Computed values

Calculations on Ga$_3$Sc$_2$HO$_6$F [P2/m] with r2SCAN yield a formation energy of -2.58 eV atom⁻¹.

Calculations on PdCa$_2$H$_4$ [Pnma] with r2SCAN yield a formation energy of -0.63 eV atom⁻¹.

Calculations on Cs3Li2ScCl2F6 [P-3m1] with r2SCAN yield a formation energy of -3.20 eV atom⁻¹.

Calculations on Bi$_2$GeTe$_4$ [R-3m] with HSE06+D3 yield a formation energy of -0.20 eV atom⁻¹. Measurements on Bi2GeTe4 (R-3m) find a formation enthalpy of -114 kJ/mol.

Calculations on KF [P63/mmc] with r2SCAN yield a formation energy of -2.90 eV atom⁻¹. As measured, KF (Fm-3m) has a formation enthalpy of -568.7 kJ/mol (298 K, thermochemical table).

With r2SCAN+rVV10, we obtain for Ag$_2$BaTe$_2$ [Pnma] a formation energy of -0.92 eV atom⁻¹.

Calculations on Ti$_3$ZnO$_7$ [Cc] with HSE06 yield a formation energy of -2.82 eV atom⁻¹.

Calculations on CaCo2O4 [P21/m] with r2SCAN yield a formation energy of -1.94 eV atom⁻¹.

With r2SCAN+rVV10, we obtain for Y3Te2Se2 [C2/m] a formation energy of -1.92 eV atom⁻¹.

Calculations on AlMgNaAs$_2$ [P2/m] with r2SCAN yield a formation energy of -0.74 eV atom⁻¹.

Calculations on BiSnLaLi [P4/nmm] with r2SCAN+rVV10 yield a formation energy of -0.79 eV atom⁻¹.

With HSEsol, we obtain for ScCuSe$_2$ [P3m1] a formation energy of -1.34 eV atom⁻¹.

Calculations on VCu$_2$CsTe$_4$ [C2] with r2SCAN+rVV10 yield a formation energy of -0.54 eV atom⁻¹.

With r2SCAN, we obtain for Sc5Tc3B4 [Pmmm] a formation energy of -0.43 eV atom⁻¹.

With r2SCAN+rVV10, we obtain for MoHg$_4$O$_5$ [P2/c] a formation energy of -1.02 eV atom⁻¹.

Calculations on In$_2$CdGeN$_4$ [Pc] with r2SCAN yield a formation energy of -0.09 eV atom⁻¹.